Computed values

Crystal; Method; Eg (HSE06+SOC) [eV]; HSE06 spin splitting at the valence band maximum [meV]; Spin splitting at the bottom of the conduction band with the HSE06 hybrid functional [meV]; HSE06 VBM valley splitting [meV]; HSE06 lowest direct band gap minus fundamental band gap, both including spin–orbit coupling [eV]; measured
FeSi-type ruthenium monosilicide; HSE06 with spin-orbit coupling; 0.65; 114; 67; 114; 0.11; band gap 0.26 eV (electrical transport)